Simulation summary

* Au2Ag3Pd3In2 [Pm]: LAK (remark: doubtful: it includes the strain energy of another functional's geometry) ΔH_f 0.0 eV atom⁻¹
* BaAu₂ (11-20) surface [P6/mmm], 7.2 Å film: LDA E_vac − E_F 3.6 eV
* Sr₂ZnWO₆ [P2₁/c]: GGA-PBEsol V/N 12 Å³ per atom; vs experiment: volume = 12.52 Å³/atom (diffraction)
* ordered Sc₀.₅Ga₀.₂₅Al₀.₂₅N (11-20) surface [P3m1], 5.0 Å film: GGA-PBE (remark: doubtful: it includes the strain energy of another functional's geometry) surface energy 1.6 J/m^2
* alpha-quartz-type BeF₂ (0001) surface, 10.4 Å film: GGA-PBEsol electron affinity χ 2.7 eV
* WSiC₂ [P3m1], point defect Al_Si (site 2 of 2), 1 in 8: GGA-PBE energy of substitution 0.5 eV
* PbTe (110) surface [Fm-3m], 4.5 Å film: HSE06 calculated bandgap energy 1.5 eV; vs experiment: bulk PbTe (Fm-3m): band gap = 0.32 eV (298 K)
* ordered InSe₀.₅S₀.₅ [R3m], 2D sheet, 1 layer: HSE06@PBE calculated bandgap energy 2.5 eV